When Sn2CoNiSr (P4/nmm, No. 129) (biaxial ε∥ = +0.5%, (001) plane) is calculated with r2SCAN, the cell volume per atom is 20.7 Å3/atom. When RuRhNi3Al5 (P4mm) is calculated with BLYP, the calculated band gap is 0.00 eV. We ran r2SCAN on SnInAg (C2/m, No. 12) (-1% [001] uniaxial strain) and found that its lattice parameter along the a axis is 7.901 Å, its b is 4.559 Å, its c is 8.618 Å, its theoretical density is 7.633 g/cc, its mean nearest-neighbor separation is 2.834 Å and its minimum first-shell distance around Ag is 2.804 Å. When GaAuSr2 (Amm2, No. 38) is calculated with r2SCAN, the density of states N(E) averaged over approximately EF ± 0.2 eV is 0.768 states/eV per atom, the mean Fermi speed is 4.083 10⁵ m/s, the shear modulus (VRH average) is 12.19 GPa, the Young's modulus (Voigt–Reuss–Hill average) is 32.80 GPa, the Poisson's ratio (Voigt–Reuss–Hill average) is 0.345 and the longitudinal wave speed cL in a polycrystal is 2.933 km/s. When La3MgO (Pm-3m, No. 221) (at a pressure of 0.5 GPa) is calculated with vdW-DF2, the density of states N(E) averaged over approximately EF ± 0.2 eV is 0.880 states/eV per atom. When CoIrRu4 (P3m1, No. 156) (-1.6% [11-20] uniaxial strain) is calculated with BEEF-vdW, the density of states N(E) averaged over approximately EF ± 0.2 eV is 0.983 states/eV per atom, the spin polarisation near the Fermi level is -1.84 %, the max. atomic spin moment ms is 1.485 μB, the strain energy is 5.341 meV/atom and the axial stress under uniaxial loading (tensile positive) is -7.780 GPa. We ran OFR2 on Cu7W (Fm-3m, No. 225) (remark: doubtful: it includes the strain energy of another functional's geometry) and found that its ΔHf is 0.34 eV per atom. We ran PBEsol on PtRh4Ti5 (P4/mmm, No. 123) and found that its density of states N(E) averaged over approximately EF ± 0.2 eV is 1.150 states/eV per atom, its shear modulus (VRH average) is 54.13 GPa, its Young's modulus (Voigt–Reuss–Hill average) is 149.4 GPa, its single-crystal elastic constant C11 is 282.7 GPa, its single-crystal elastic constant C12 is 141.8 GPa and its single-crystal elastic constant C13 is 188.6 GPa. We ran r2SCAN on Co6AgCu (C2/m) and found that its net magnetization is 1.41 μ_B/atom. We ran HSE06+D3(BJ) on InAlSc2Se6 (Cm, No. 8) and found that its calculated smallest valence-to-conduction band gap at the same k-point is 1.934 eV. When SrTe3 (P-421m) is calculated with PBEsol, the lowest optical-branch frequency at the BZ center (negative for an imaginary mode) is 24.36 cm^-1. We ran SevenNet-0+D3(BJ) (machine-learned potential) on HoSCl (Pmmn) (+1.5% uniaxial strain along [001], other dimensions held) and found that its strain energy is 0.453 meV/atom and its axial stress under uniaxial loading (tensile positive) is 0.353 GPa. When NbSbO5 (P4/nmm, No. 129) is calculated with sX-LDA, the calculated smallest valence-to-conduction band gap at the same k-point is 3.853 eV. When tetradymite-type Sb2SeTe2 (R-3m, No. 166) (biaxial ε∥ = -3%, (11-20) plane) is calculated with rev-vdW-DF2, the cell volume per atom is 29.6 Å3/atom. In experiments on unstrained Sb2SeTe2 (R-3m), the volume is 30.32 Å³/atom (302 K, diffraction). We ran r2SCAN on SnRb2ClBr5 (I4mm, No. 107) and found that its cell volume per atom is 33.7 Å3/atom. When Sn5STe4 (Imm2, No. 44) (at a pressure of 6 GPa) is calculated with r2SCAN, the cell volume per atom is 27.9 Å3/atom. We ran non-SCC DFTB+LJ (tight binding) on 3R-moly disulfide (R3m, No. 160) and found that its electron effective mass m* is 0.86 m_0. Experiment gives MoS2 (P63/mmc) an electron mass of 0.85 m_e (approximate, electron-doped surface layer, density of order 1e13 cm-2, ARPES). We ran GW (G0W0 from PBEsol) on GaF3 (gallium(III) fluoride) (R-3c, No. 167) and found that its calculated band gap is 9.02 eV. Measurements on GaF3 (R-3c) find a band gap of 9.6 eV (rhombohedral). When In2La3Ge4 (C2/m, No. 12) is calculated with r2SCAN, the cell volume per atom is 25.3 Å3/atom. We ran r2SCAN on Ba2MnPtN (P4/mmm) (at 4 GPa) (remark: doubtful: the average over energy may be far from the value at the Fermi level itself, and can even change the other way) and found that its density of states N(E) averaged over approximately EF ± 0.4 eV is 0.297 states/eV per atom. When Sn2ZrS3Te3 (P3m1) (+1.6% uniaxial strain along [11-20]) is calculated with LDA, the density of states N(E) averaged over approximately EF ± 0.2 eV is 0.254 states/eV per atom. We ran r2SCAN-L on YPtAu4 (F-43m) and found that its cell volume per atom is 19.4 Å3/atom. When PdGeO3 (C2/m, No. 12) is calculated with r2SCAN+rVV10, the theoretical density is 6.262 g/cc, the mean nearest-neighbor separation is 1.830 Å, the lattice parameter along the a axis is 12.34 Å, the b is 3.051 Å, the c is 6.554 Å and the β angle of the conventional unit cell is 102.5 degrees. When Mn2In3 (P4/m) is calculated with r2SCAN (remark: not the ground state), the ΔHf is 0.03 eV per atom. We ran PBEsol on Ni2La3N6 (I4/mmm, No. 139) and found that its cell volume per atom is 12.9 Å3/atom. When GaCdTiMg (Pmmm, No. 47) is calculated with MACE-MPA-0 (machine-learned potential), the cell volume per atom is 18.0 Å3/atom. When WAlInO6 (P-31c, No. 163) (biaxial ε∥ = -1.2%, (11-20) plane) is calculated with PBEsol, the strain energy is 3.302 meV/atom and the average in-plane normal stress (+ tensile, − compressive) is -3.703 GPa. We ran PBEsol+D3(BJ) on NaAlSi (P4/nmm) (+1% biaxial strain in the (001) plane) and found that its density of states N(E) averaged over approximately EF ± 0.2 eV is 0.143 states/eV per atom, its strain energy is 1.259 meV/atom and its average in-plane normal stress (+ tensile, − compressive) is 1.135 GPa. When Sn4Cu2In (R-3m, No. 166) is calculated with PET-OMat-S (machine-learned potential), the cell volume per atom is 23.7 Å3/atom. When PdCo2CrN (P4/mmm, No. 123) (+2.4% [001] uniaxial strain) is calculated with PET-OMat-S (machine-learned potential), the strain energy is 4.350 meV/atom and the axial stress under uniaxial loading (tensile positive) is 4.978 GPa. When YAuPb (P63/mmc) is calculated with HSE12s+SOC, the lowest optical-branch frequency at the BZ center (negative for an imaginary mode) is -96.73 cm^-1. When fluorite calcium difluoride (biaxial ε∥ = -3%, (110) plane) is calculated with r2SCAN, the calculated band gap is 8.11 eV. In experiments on unstrained CaF2 (Fm-3m), the band gap is 11.8 eV.